DFT results

[TASK] S3SnTeTi, nanosheet: average DOS within approximately ±0.2 eV of the Fermi level = 0.163 states/eV per atom
[AM05] tetragonal GeHfNi4Zn2 [P4/mmm, tetragonal]: formation energy from the elements = -0.36 eV/atom
[r2SCAN+D3(BJ)] rhombohedral BrH2La [R-3m, rhombohedral], +0.75% [11-20]/[0001] shear strain: direction-averaged hole mass mh (harmonic mean) = 0.564 m_0, energy relative to the unstrained structure = 0.041 meV atom⁻¹, shearing stress = 0.079 GPa
[BLYP] stannite copper zinc germanium sulfide [I-42m, tetragonal]: E_onset (α = 10 μm⁻¹) = 1.688 eV, optical reflectance for 589 nm light = 26.44 %, real refractive index (589 nm) = 2.934, Im(ñ) at 589 nm = 0.692, real refractive index (193 nm) = 2.534, Im(ñ) at 193 nm = 1.710 [measured: Cu2ZnGeS4 (I-4): refractive index = 2.65 (at 886 nm, variable-angle spectroscopic ellipsometry)]